Simulation summary

- monoclinic AuCoAsO4 in P21/c, #14: PBE+U max. atomic spin moment ms 2.710 μ_B
- orthorhombic VWO5 in Pmn21, #31, ε_biax = +1.2% in the (001) plane: LAK max. atomic spin moment ms 0.957 μ_B
- Ni in I4/mmm: PBE max. atomic spin moment ms 0.132 μ_B [lab value: Ni (Fm-3m): ordered moment = 0.62 μB (for Ni, neutron scattering)]
- tetragonal Cr2MnF12 in I-42d, #122: r²SCAN max. atomic spin moment ms 4.410 μ_B
- trigonal Cs2Mn2Ge2O7 in P-31m, #162: r²SCAN max. atomic spin moment ms 4.560 μ_B
- VSe2, two-dimensional crystal: PBEsol max. atomic spin moment ms 0.909 μ_B
- MgFe2O4 in I41/amd, -1.6% uniaxial strain along [100]: HSE06 max. atomic spin moment ms 4.215 μ_B [lab value: MgFe2O4 (spinel, Fd-3m): ordered moment = 2.48 μB (for Fe, Fe3+ on octahedral B site, 14 mol% Mg on A sites, neutron diffraction)]
- orthorhombic KBiMnO4 in Pna21, #33: r²SCAN max. atomic spin moment ms 2.750 μ_B
- trigonal CaMn2SbBi in P3m1, #156, uniaxially strained by +1.6% along [11-20], zero transverse strain: LDA max. atomic spin moment ms 3.322 μ_B
- tetragonal ZnRhCrO4 in P4322, #95: r²SCAN max. atomic spin moment ms 2.870 μ_B
- orthorhombic CoAl2F9 in Cmcm, #63: r²SCAN max. atomic spin moment ms 3.230 μ_B
- orthorhombic CsCdMnF6 in Imma, #74: r²SCAN max. atomic spin moment ms 3.720 μ_B
- tetragonal HfNbZrTiO8 in I-4, #82, ε_biax = +3.6% in the (001) plane: PBE max. atomic spin moment ms 0.450 μ_B, average in-plane stress (tensile positive) 13.71 GPa
- cubic TiBr2 in Fm-3m, #225: LDA max. atomic spin moment ms 2.154 μ_B
- tetragonal Mg2MnRhNi4C2 in I4/mmm, #139: PBEsol (remark: not the ground state; doubtful) max. atomic spin moment ms 1.397 μ_B
- monoclinic V2PO5 in C2/c, #15: r²SCAN max. atomic spin moment ms 2.350 μ_B [lab value: ordered moment = 1.2 μB (single crystal, for V, 4 K, single-crystal neutron diffraction)]